Calculated properties

BaBiNaO6Ti (space group F-43m), P = 12 GPa
functional: revPBE
calculated bandgap: 0.96 eV

As2ClITe2 (space group P3m1)
functional: PBE+D3(BJ)
electron effective mass m*: 0.23 m0

Ba4FeNiO8 (space group Pc)
functional: CHGNet 0.3.0 (machine-learned potential)
softest optical mode frequency at q = 0 (negative if unstable): 35.79 1/cm

CCo6SeZn2 (space group P4/mmm)
functional: DFT-PBEsol
ρ: 7.568 g/cm3
mean nearest-neighbour distance: 2.075 Å
a: 4.019 Å
unit cell dimension c: 7.814 Å
mean radius of the first coordination shell around the cobalt site: 1.956 Å

AgLa (space group Pm-3m)
functional: DFT-PBE
volume: 28.1 A^3/atom
measured: volume 26.58 Å³/atom (diffraction)

SnHgS2 (space group R-3m)
functional: SCAN
mean density of states in a window of roughly ±0.2 eV centred on E_F: 0.312 states/eV per atom
Fermi velocity averaged over the Fermi surface: 5.741 10⁵ m/s

Al3B4N7 (space group Cm), at 8 GPa
functional: r2SCAN+rVV10
a: 7.277 Å
b lattice parameter: 5.700 Å
unit cell dimension c: 7.198 Å
ρ: 2.828 g/cm3
mean nearest-neighbour distance: 1.507 Å
minimum distance from N to its nearest neighbors: 1.401 Å

Se5V2 (space group I4/mmm)
functional: PET-MAD-S 1.6 (machine-learned potential)
c11: 76.47 GPa
c12: 92.16 GPa
c13: 20.56 GPa
c33: 51.45 GPa
c44: 11.46 GPa

Ni2O14Sr5V3 (space group P-3m1)
functional: PBE+U
largest on-site spin moment: 1.760 Bohr magnetons

NZr (space group P6_3/mmc)
functional: DFT-PBE
volume: 12.1 A^3/atom
measured: NZr (Fm-3m): volume 11.99 Å³/atom (diffraction)

Ge2SbScTe5 (space group P3m1), (0001) in-plane biaxial strain of -1%
functional: rev-vdW-DF2
a: 4.172 Å
unit cell dimension c: 17.20 Å
ρ: 6.085 g/cm3
mean nearest-neighbour distance: 2.921 Å
minimum distance from Sc to its nearest neighbors: 2.878 Å
longest Sc bond length in the first coordination shell: 3.005 Å

InSSbTe2, 2D sheet
functional: HSE03
calculated minimum direct energy gap: 1.268 eV

GaInO4Zn (space group R3m)
functional: MS2
calculated bandgap: 1.28 eV
measured: GaInO4Zn (R-3m): band gap 3.5 eV (single crystal)

ordered In0.5Ga0.5S (space group I222), cell parameters taken from InGaSe2
functional: mBJ
calculated minimum direct energy gap: 0.940 eV

InNbS4 (space group R-3m)
functional: PET-OMat-S (machine-learned potential)
remark: without LO-TO splitting
highest Γ-point phonon frequency: 353 1/cm

Ta2NbMoCo8 (space group P3m1), -0.8% uniaxial strain along [0001]
functional: DFT-PBE
mean density of states in a window of roughly ±0.4 eV centred on E_F: 1.467 states/eV per atom
spin polarization ratio near the Fermi energy: -11.40 %
largest on-site spin moment: 1.148 Bohr magnetons
total energy per atom referenced to zero strain: 0.769 meV atom⁻¹
uniaxial stress σ (positive in tension): -2.534 GPa

SiTi (space group Cmmm), +0.8% [001] uniaxial strain
functional: DFT-PBEsol
a: 3.604 Å
b lattice parameter: 4.114 Å
unit cell dimension c: 3.815 Å
ρ: 4.460 g/cm3
mean nearest-neighbour distance: 2.624 Å
minimum distance from Si to its nearest neighbors: 2.624 Å
measured: unstrained SiTi (FeB type, Pnma): density 4.34 g/cm³

BaO6SrTi2 (space group P4mm)
functional: DFT-r2SCAN
electron effective mass m*: 0.68 m0

GeO3Sn (space group Amm2)
functional: B3LYP
calculated minimum direct energy gap: 4.764 eV

ordered In0.75Al0.25N (space group Pm), -2% [100] uniaxial strain
functional: DFT-PBEsol
directionally averaged hole effective mass (harmonic mean): 0.205 m0
total energy per atom referenced to zero strain: 3.746 meV atom⁻¹
uniaxial stress σ (positive in tension): -4.079 GPa

O4SiTi (space group P6_3mc), (0001) in-plane biaxial strain of +0.5%
functional: revPBE
calculated bandgap: 4.12 eV

Cd2CrO4 (space group I4/mmm), P = 15 GPa
functional: DFT-PBE
ΔV/V: -7.780 %

Mo3SSe7W, 2D sheet, isotropic in-plane strain of +1%
functional: GFN1-xTB (tight binding)
remark: doubtful
directionally averaged hole effective mass (harmonic mean): 1.959 m0

Al3C4Ta2 (space group P6_3/mmc)
functional: DFT-PBEsol
mean density of states in a window of roughly ±0.4 eV centred on E_F: 0.135 states/eV per atom

hexagonal diamond Si (space group P6_3/mmc), (0001) in-plane biaxial strain of +4.5%
functional: optB86b-vdW
remark: doubtful: the gap is so narrow that the bands may be inverted
electron effective mass m*: 0.14 m0
measured: unstrained Si (phase not stated): electron mass 0.19 m_e (light electrons (smaller of two masses))

rock-salt SSn
functional: vdW-DF-C09
volume: 24.4 A^3/atom
measured: volume 24.39 Å³/atom (diffraction)

AlInN5Sc3 (space group Cm), (100) in-plane biaxial strain of +2.4%
functional: DFT-r2SCAN
calculated minimum direct energy gap: 1.666 eV

Al2InN4Sc (space group I-4m2)
functional: DFT-PBE
volume: 10.6 A^3/atom

ordered MoS0.75Te1.25 (space group Cm), -1.5% [100] uniaxial strain
functional: r2SCAN+rVV10
longest Mo bond length in the first coordination shell: 2.736 Å
mean lateral strain ε_lat: 0.130 %

BaO6SnSrTi (space group F-43m), (001) in-plane biaxial strain of -3%
functional: rigid-ion Morse (force field)
volume: 12.7 A^3/atom

HfS2, 2D sheet, ε_xx = +4%, other strain components zero, x ∥ shortest lattice vector
functional: PET-MAD-S 1.6 (machine-learned potential)
total energy per atom referenced to zero strain: 13.66 meV atom⁻¹
uniaxial membrane stress (negative in compression): 2.794 N/m

AlAsBiIn (space group Pmm2), +3.6% [010]/[001] shear strain
functional: DFT-PBEsol
total energy per atom referenced to zero strain: 3.420 meV atom⁻¹
shear stress τ: 1.035 GPa